Simulation summary

1. rock-salt KBr: GGA-PBE longitudinal sound velocity 3.00 km/s, shear-wave speed 1.69 km/s, Debye temperature TD 164 K; vs lab value: longitudinal speed of sound = 3.08 km/s (298 K), transverse speed of sound = 1.695 km/s (isotropic speed), Debye temperature = 174 K (calorimetric, limit T to 0 K)
2. lutetium oxide Lu2O3 (Ia-3): rVV10 a-axis lattice constant 10.492 Å; vs lab value: a = 10.37 Å (cubic)
3. olivine-type Mg2GeSe4, structure relaxed at the r²SCAN level: DD-RSH-CAM with spin-orbit coupling computed bandgap 2.8 eV; vs lab value: band gap = 2.02 eV (orthorhombic, single crystal)
4. cobalt bromide CoBr2 (P-3m1): HSEsol mean atomic volume 25 A^3/atom
5. Rb3Sb2Br9 (P-3m1): rev-vdW-DF2 heat of formation -1.2 eV/atom
6. lithium gallium selenide LiGaSe2 (Pna2_1): GGA-PBE b-axis length 8.333 Å, c-axis lattice parameter 6.657 Å; vs lab value: a = 6.832, b = 8.237, c = 6.535 Å (diffraction, on the paper's own axes)
7. CaGeO3 perovskite (Pnma): PBE0 effective isotropic shear modulus μ 117 GPa, polycrystalline elastic modulus E 295 GPa, ν (polycrystalline) 0.257, C11 346 GPa, C12 131 GPa, C13 114 GPa; vs lab value: shear modulus = 109.5 GPa (ultrasonic interferometry with synchrotron X-rays)
8. α-MoSi2: rev-vdW-DF2 heat of formation -0.5 eV/atom; vs lab value: formation enthalpy = -31.48 kcal/mol, or -0.455 eV/atom (298 K)
9. xenotime TmPO4: revPBE highest Γ phonon frequency (with NAC) 1129 cm-1
10. γ-CuBr (F-43m): GGA-PBEsol mean atomic volume 22 A^3/atom; vs lab value: volume = 23.03 Å³/atom (diffraction)
11. CdI2-type TiCl2: PBE0 computed min. direct gap 3.69 eV
12. alpha-Fe2O3: vdW-DF2 a-axis lattice constant 5.106 Å, c-axis lattice parameter 14.126 Å; vs lab value: a = 5.04, c = 13.76 Å (hematite)
13. Zr5Ge3 (P63/mcm): HSE mean atomic volume 20 A^3/atom
14. SbSeI (Pnma): revPBE+D3 (remark: the highest of several in any direction) LO phonon frequency at Γ 212 cm-1
15. MAX-phase V2GeC: HSEsol mean atomic volume 11 A^3/atom
16. Na2ZnGe2Se6 (I4/mcm): HSE a-axis lattice constant 7.924 Å, c-axis lattice parameter 18.958 Å; vs lab value: a = 7.757, c = 18.734 Å (293 K, diffraction)
17. ordered scheelite-type Bi3FeMo2O12: r²SCANh (remark: in its own antiferromagnetic order) net spin moment 0.0 μB per atom
18. P2Se5 (P21/c): AM05 computed bandgap 1.4 eV
19. rubidium iron molybdenum oxide RbFeMo2O8 (P-3m1): r²SCAN+U (remark: with HSE06's ε∞) highest Γ phonon frequency (with NAC) 984 cm-1
20. B1 SrS: r²SCAN0 TO phonon frequency at Γ 188 cm-1; vs lab value: zone-centre TO phonon = 194 cm⁻¹ (NaCl type)
21. platinum selenide PtSe2 (P-3m1): HSE06, corrected for spin-orbit coupling (remark: it relaxed far from the starting structure) computed min. direct gap 1.72 eV
22. rhenium chloride ReCl3 (R-3m): vdW-DF-cx a-axis lattice constant 10.168 Å, c-axis lattice parameter 20.915 Å; vs lab value: a = 10.33, c = 20.36 Å (diffraction)
23. rhodochrosite (MnCO3) (R-3c): BLYP heat of formation -1.5 eV/atom; vs lab value: formation enthalpy = -1.855 eV/atom (crystalline)
24. Cr2GeC MAX phase (P6_3/mmc): MS2 Cr spin moment 1.94 μB